First-principles data

1. MgVI4, neutral I vacancy (next to 1 Mg and 2 V) in a sheet, 36-atom cell: HSEsol E_vac − E_CBM 3.04 eV
2. UAg2Tl2Se4 (#12), (010) surface plane, 6.3 Å film: DFT (LDA) electronic density of states near the Fermi level (within about 0.2 eV) 0.401 states/eV per atom, spin polarization near EF 33.86 %, maximum spin magnetic moment on a single atom 0.586 Bohr magnetons
3. antiperovskite Ti3InN, substitutional O impurity at the N site, 1 in 8: DFT (r2SCAN) lattice constant a 4.182 angstrom, average distance from the dopant site to its 6 nearest neighbors 2.107 angstrom, per-atom volume change ΔV/V0 0.060 %
4. Ga2Al3AsSb4 (#8), (010) surface plane, 6.4 Å film: hybrid DFT (HSE06) valence band maximum below the vacuum level 5.30 eV
5. BaCa2Mg9 (R-3m): DFT (LDA) electronic density of states near the Fermi level (within about 0.4 eV) 0.643 states/eV per atom
6. Mn2ZrWO8 (#65), (010) surface plane, 10.5 Å film: r²SCAN+rVV10 (remark: not the ground state) maximum spin magnetic moment on a single atom 3.475 Bohr magnetons
7. Y4Ru2Ag (#166): hybrid DFT (HSE06) electronic density of states near the Fermi level (within about 0.2 eV) 0.461 states/eV per atom
8. InGa2Al3P6 (#146): DFT-PBEsol heat of formation -0.44 eV atom⁻¹
9. Zn2STe (#160), substitutional Sb impurity at the S site (site 1 of 2), 1 in 8: DFT (r2SCAN) substitution energy 2.46 eV
10. WMnFeAl (#216): DFT-PBEsol electronic density of states near the Fermi level (within about 0.4 eV) 0.468 states/eV per atom
11. lanthanum diantimonide (LaSb2) (#129), (100) surface plane, 4.5 Å film: hybrid DFT (HSE06) (remark: doubtful: it includes the strain energy of another functional's geometry) surface energy γ 0.67 J/m2
12. TiAg2Al9 (P4/mmm), Zn substituting for Ag, 1 in 8: DFT (r2SCAN) lattice constant a 3.964 angstrom, length of lattice vector c 12.32 angstrom, average distance from the dopant site to its 12 nearest neighbors 2.821 angstrom, per-atom volume change ΔV/V0 -0.424 %
13. Ir2Ni (I4/mmm), (001) surface, 5.4 Å film: DFT-PBEsol surface energy γ 3.31 J/m2
14. ScBN2 (#12): r²SCAN+rVV10 (remark: doubtful: the gap is so narrow that the bands may be crossed or inverted) calculated minimum vertical band gap 0.138 eV
15. Nb4GaC2 (#166): HSEsol electronic density of states near the Fermi level (within about 0.4 eV) 0.340 states/eV per atom
16. LaNi2PN (#63): DFT-PBEsol electronic density of states near the Fermi level (within about 0.4 eV) 0.659 states/eV per atom
17. Ir3Co (I4/mmm), (100) surface, 7.5 Å film: hybrid DFT (HSE06) (remark: doubtful: it includes the strain energy of another functional's geometry) surface energy γ 2.95 J/m2
18. TlHClBr (Cm), (010) surface, 10.0 Å film: HLE17 valence band maximum below the vacuum level 7.38 eV
19. Ti5Te4 (#87), substitutional S impurity at the Te site, 1 in 12: DFT (r2SCAN) lattice constant a 10.15 angstrom, length of lattice vector c 3.724 angstrom, average distance from the dopant site to its 6 nearest neighbors 2.535 angstrom, per-atom volume change ΔV/V0 -1.863 %
20. titanium disulphide (TiS2) (#186), 2D slab, 3 layers: HSE06+D3 (remark: doubtful) valence band maximum below the vacuum level 6.24 eV
21. Co4NiPt4Cu (Cm): PET-OMat-S (machine-learned potential) heat of formation -0.01 eV atom⁻¹
22. GaAl3As4 (#160), neutral missing Al atom (site 3 of 6), 48-atom cell: DFT (LDA) calculated largest gap near EF 0.581 eV, calculated electronic gap between occupied and empty levels 0.000 eV; vs lab value: undoped Ga0.25Al0.75As (alloy, F-43m): band gap 2.0 eV (300 K, indirect, Schottky barrier photoresponse)
23. Sr2Rh (#225): optB88-vdW electronic density of states near the Fermi level (within about 0.2 eV) 0.908 states/eV per atom, average Fermi velocity 3.585 10⁵ m/s
24. Fe5Ir (Cmmm), (100) surface, 6.1 Å film: DFT (LDA) (remark: doubtful: it includes the strain energy of another functional's geometry) surface energy γ 3.42 J/m2
25. Ba4Zn3CdO4S4 (#8): DFT-PBEsol density 5.053 g/cc, average nearest-neighbor distance 2.207 angstrom, lattice constant a 25.03 angstrom, b 4.072 angstrom, length of lattice vector c 7.056 angstrom, lattice angle β of the conventional cell 106.4 °
26. Cu4Zn3 (I4/mmm), Ga substituting for Zn (next to 6 Cu and 8 Zn), 1 in 15: hybrid DFT (HSE06) electronic density of states near the Fermi level (within about 0.4 eV) 0.202 states/eV per atom
27. Cu2SiSe4 (I-42m): DFT (r2SCAN) lattice constant a 5.440 angstrom, length of lattice vector c 10.45 angstrom
28. YNi4In (#216), substitutional Fe impurity at the Ni site, 1 in 16: DFT (r2SCAN) (remark: doubtful) net spin magnetic moment per cell 4.245 Bohr magnetons
29. SnSi2Ge3C2 (#25): vdW-DF3-opt1 electronic density of states near the Fermi level (within about 0.4 eV) 0.285 states/eV per atom
30. UCoAl (P-62m), (10-10) surface, 16.7 Å film: DFT-PBEsol calculated bandgap 0.00 eV; vs lab value: bulk UCoAl (P-62m): band gap 0 eV (a metal, no gap)
31. C15 NbCo2, substitutional Rh impurity at the Co site, 1 in 16: DFT (r2SCAN) substitution energy -0.32 eV
32. V2NAs (#194), (11-20) surface plane, 7.6 Å film: hybrid DFT (HSE06) (remark: doubtful: it includes the strain energy of another functional's geometry) surface energy γ 1.42 J/m2